First-principles data

When Al6NP5 (space group P3m1) is calculated with r2SCAN, the computed smallest direct gap is 1.118 eV.

We ran r2SCAN on InNaRb2Cl4 (space group P2/m, #10) (with the lattice vectors of Rb2NaInBr4) and found that its computed smallest direct gap is 3.730 eV.

We ran M08-SO on Nb2SrBa3O9 (space group P-3m1, #164) and found that its computed smallest direct gap is 7.510 eV.

When Al2YSc3N6 (space group P-3m1, #164) is calculated with LDA (remark: doubtful: the gap is so narrow that the bands may be crossed or inverted), the computed smallest direct gap is 0.938 eV.

We ran PBE0 on Ga5Sb3Se3 (space group Pmm2) and found that its computed smallest direct gap is 1.396 eV.

We ran PBEsol on MgLiRbSe2 (space group I-4m2, #119) and found that its computed smallest direct gap is 2.623 eV.

When stannic chloride (space group I-42m, #121) is calculated with HSE06+D3, the computed smallest direct gap is 5.093 eV.

We ran HSE06+D3(BJ) on Sc3BiSe6 (space group Pm, #6) and found that its computed smallest direct gap is 2.014 eV and its reciprocal of the direction-averaged inverse hole effective mass is 0.774 m0.

When R-12 (space group Fdd2, #43) (at 1.5 GPa) is calculated with LDA, the computed smallest direct gap is 5.362 eV.

We ran HSE06 on zinc-blende gallium(III) nitride (space group F-43m, #216) ((110) plane strained biaxially by -3%, remaining dimensions unchanged) and found that its computed smallest direct gap is 3.345 eV. In the lab, unstrained GaN (zincblende, F-43m) shows a band gap of 3.28 eV.

We ran GW (G₀W₀@HSE06) on lanthanum niobate (space group P4/nbm, #125) and found that its computed smallest direct gap is 5.975 eV. As measured, LaNbO4 (C2/c) has an optical gap of 4.35 eV (from a fit that allows for excitons, at an unstated temperature, by diffuse reflectance, on a powder).

We ran r2SCAN+D3(BJ) on cinnabar-type mercury oxide ((11-20) biaxial strain, ε = +1.5%) (remark: doubtful) and found that its computed smallest direct gap is 1.827 eV.